Cs₂PbCl₂At₂ (space group I4/mmm), uniaxially strained by +2% along [110], zero transverse strain | B3LYP | theoretical energy gap 3.45 eV
Cu₃TaS₃Se (space group R3m), lattice parameters set to Cu₃VS₃Se values | revPBE0 | theoretical energy gap 3.44 eV
Cd₄HgS₅ (space group I4̄m2) | hybrid DFT (HSE06) | theoretical energy gap 1.70 eV
RbSi (space group P3m1) | HLE17 | theoretical energy gap 0.00 eV
BaRu (space group P6₃/mmc) | HISS | theoretical energy gap 0.00 eV
SrBi₂O₄ (space group C2/m), uniaxial strain ∥ [001]: +2% | HSE06+D3(BJ) | theoretical energy gap 3.75 eV
NbMoAl6 (space group P4/mmm) | PBEsol+DMFT | theoretical energy gap 0.00 eV
HfZrSn2Se8 (space group P-1) | r2SCAN+D3(BJ) | theoretical energy gap 0.00 eV
AgAuZnSiTe₄ (space group I4̄) | hybrid DFT (HSE06) | theoretical energy gap 0.63 eV
BiSI (space group P3m1) | r2SCAN0 | theoretical energy gap 3.33 eV; vs expt.: BiSI (Pnma): band gap = 1.5 eV (powder, room-temperature diffuse reflectance)
half-Heusler ZrCoBi, uniaxial strain ∥ [110]: -2% | DSH+SOC | theoretical energy gap 0.75 eV
RbLiCdF₆ (space group P312) | hybrid DFT (HSE06) (remark: doubtful: a missing or small moment may come from starting with too little spin, or none) | theoretical energy gap 0.00 eV
LaAlPAs (space group P4̄m2) | hybrid DFT (HSE06) | theoretical energy gap 0.42 eV
LaSF (space group P-6m2) | hybrid DFT (HSE06) | theoretical energy gap 2.56 eV; vs expt.: LaSF (P4/nmm): band gap = 2.71 eV (powder, diffuse reflectance)
LiAlTe₂ (space group P3m1) | hybrid DFT (HSE06) | theoretical energy gap 1.23 eV
KCl₂ (space group I4/mmm), lattice parameters set to RbCl₂ values | DD-RSH-CAM | theoretical energy gap 7.14 eV